Computed values

formula	symmetry	system	theory	remark	computed E_gap [eV]	experiment
AuSeTl	Cmcm	fixed KAuSe cell	HSE	-	0.89	-
CLiRu3	Pm-3m	-	AM05	-	0.00	-
HfPdCu	I4mm	-	r²SCAN	-	0.00	-
S3Sn2Te3Ti	P3m1	fixed Sn2ZrS3Te3 cell	HSE	-	0.00	-
AgCu4Dy	F-43m	-2% (111) biaxial strain	HSE	-	0.00	-
Al3BGa2N6	R3	-	HSE12s	-	4.94	-
C4HClN2S2	P21/c	under 1.5 GPa pressure	HSEsol	-	2.17	-
AgErTe2	P-421m	-	HSE	doubtful	1.47	-
CdHg4SSe3Te	C2221	-2% (010) biaxial strain	HSEsol	-	0.00	-
Ag3Ti	Fm-3m	-	r²SCAN	-	0.00	-
Pd6TiY	Pmm2	-	GGA-PBEsol	-	0.00	-
Mn3W4	R-3m	fixed W4Mo3 cell	HSE	-	0.00	-
AuN2Nb	R-3m	-	SCAN	-	0.25	-
C6H11F6N2P	P21/c	-	HSE06+D3(BJ)	-	6.21	-
Np3Te4	I-43d	-	HSE	-	0.00	-
AlC2NbW2	P63/mmc	-	TM	-	0.00	-
TaV2Si6	C222	+3% biaxial strain in the (001) plane	r²SCAN	-	0.00	-
PbRu2S6	P-31m	at 6 GPa	LDA	-	0.00	-
Cd2HgSTe4Zn2	P1	P1 chemical order, 50% hetero-pairs	HSE	-	1.35	-
AlGa2N3	C2221	-	r2SCAN+D4	-	3.00	AlGa2N3 (alloy, P63mc): band gap = 4.09 eV (film, photoluminescence peak)
Nb7Ta2	C2/m	-	MS-PBEl	-	0.00	-
CoRu7	Fm-3m	-0.8% (001) biaxial strain	optB88-vdW	-	0.00	-
Ni6Pd	C2/m	-	SOGGA	-	0.00	-
Cu2NiSn	R3m	under 5 GPa pressure	HSE	-	0.00	-